DFT results

formula  space group  system  functional  atomic volume [A^3/atom]  lab value
Hf2Pd4Pt9  Cmmm, orthorhombic  -  DFT-r2SCAN  15.6  -
NaBiS2  C2/c, monoclinic  -  DFT-r2SCAN  24.3  -
Ag2HgSnSeS3  Cm, monoclinic  -  r2SCAN+rVV10  25.0  -
Nb2MoB6  P6/mmm, hexagonal  -  DFT-r2SCAN  9.1  -
Fe5Co4  I4/mmm, tetragonal  -  DFT-r2SCAN  11.5  -
bismuthinite (Bi2S3)  Pnma, orthorhombic  -  r2SCAN+D4  25.3  volume = 25.11 Å³/atom (diffraction)
Hf6Zr7AsN12  P-6m2, hexagonal  -  DFT-PBEsol  12.1  -
Zr12Si8SeS3  P-1  -  DFT-r2SCAN  17.9  -
MgHfPd  P4/nmm, tetragonal  -  DFT-PBEsol  18.1  -
Ni2VSb  Cmcm, orthorhombic  -  DFT-r2SCAN  16.1  -
Pd3Be16Zn5H  R3m, rhombohedral  NSP calculation  DFT-r2SCAN  9.5  -
beta-SrCN2  R-3m  -  r2SCAN+rVV10  17.0  volume = 17.12 Å³/atom (293 K, diffraction)
La2Ni3Ge5  Ibam  -  DFT-r2SCAN  17.6  -
ScB2C  Pbam  -  DFT-r2SCAN  9.3  -
Rb13K4CuC18O18N18  P1, triclinic  -  DFT-r2SCAN  16.0  -
Na2RaBa2HgAs2S2  P-3m1  -  DFT-r2SCAN  32.3  -
Ti4GaC3Sb  R3m, rhombohedral  -  DFT-r2SCAN  13.3  -
Ni3PdPt6B  Cmcm  -  DFT-r2SCAN  13.6  -
CaSi2O5  Pnma  -  r2SCAN+rVV10  12.6  CaSi2O5 (C2/c): volume = 10.00 Å³/atom (diffraction)
BaHfSe2S  Pnma, orthorhombic  -  r2SCAN+rVV10  26.4  -
YGeTe  P-3m1, trigonal  NSP calculation  r2SCAN+rVV10  28.7  -
TiTa2W5Hg  P4/nmm, tetragonal  -  DFT-r2SCAN  16.9  -
La2AlMoO6  P21/c, monoclinic  -  r2SCAN+U  12.2  -
TaMo2C3  P63/mmc  -  DFT-PBEsol  10.4  -
CuGe2SiSbTe  P3m1  -  r2SCAN+rVV10  24.8  -
LaAcO3  P3m1, trigonal  -  r2SCAN+rVV10  17.2  -
Sr2HfZrO6  P21/c  -  DFT-r2SCAN  13.8  -
W2Te2SeS  P-1, triclinic  -  r2SCAN+rVV10  23.2  -
AcSi2  P42/mmc, tetragonal  -  r2SCAN+rVV10  23.7  -
ScGe4Te2  R-3m, rhombohedral  -  DFT-r2SCAN  26.9  -
Zr4MoC2N2  I4/mmm  -  DFT-r2SCAN  13.2  -
HfZr3Pd2  Fd-3m  -  DFT-r2SCAN  20.3  -